Simulation summary

compound & symmetry & case & theory & remark & result & observed \\
\hline
LiCrGe$_{2}$O$_{6}$ pyroxene & - & - & optB86b-vdW & - & bulk modulus 107 GPa & - \\
zircon-type yttrium orthoarsenate & - & - & HSE06+D3 & - & lattice constant a 7.008 Å; lattice constant c 6.260 Å & a = 7.039, c = 6.272 Å (chernovite, single crystal) \\
L21 Ni$_{2}$VGa & - & - & HSE06+D3 & - & magnetic moment 0.98 μB/atom & - \\
Hf2InC MAX phase & P63/mmc & - & AM05 & - & longitudinal speed of sound 4.86 km/s; transverse speed of sound 2.94 km/s; Debye temperature 375 K & Debye temperature 330 K (211 MAX phase, calorimetric) \\
tetragonal scheelite bismuth vanadium tetraoxide & - & - & HSEsol & of the electrons alone, at long wavelengths & refractive index 2.45; birefringence 0.172 & BiVO4 (phase not stated): refractive index 2.45 (single crystal, at 670 nm, mean refractive index) \\
SmScO3 & Pnma & - & r2SCAN0 & - & static dielectric constant 21.4 & static permittivity 24 (capacitance at room temperature) \\
NaMgF3 & Pnma & - & RPBE & - & bulk modulus 60 GPa & bulk modulus 75.6 GPa (single crystal, Brillouin scattering) \\
Heusler Pd$_{2}$TiIn & - & - & DFT-PBEsol & - & formation energy -0.61 eV/atom & - \\
wurtzite zinc monosulfide & No. 186 & - & PBE+D3 & - & electronic permittivity 5.85 & ZnS (ZnS type): electronic permittivity 5.07 \\
inverse spinel CuFe2O4 & Imma & - & revPBE & - & lattice constant a 5.805 Å; lattice constant b 5.817 Å; lattice constant c 9.095 Å & - \\
Zr$_{2}$Ga & No. 140 & - & vdW-DF-cx & - & lattice constant a 6.641 Å; lattice constant c 5.391 Å & a = 6.712, c = 5.443 Å (CuAl2 type) \\
δ-AuSn & - & structure from r2SCAN relaxation & RPA & from white Sn & formation energy -0.15 eV/atom & formation enthalpy -31 kJ/mol (nickel arsenide structure) \\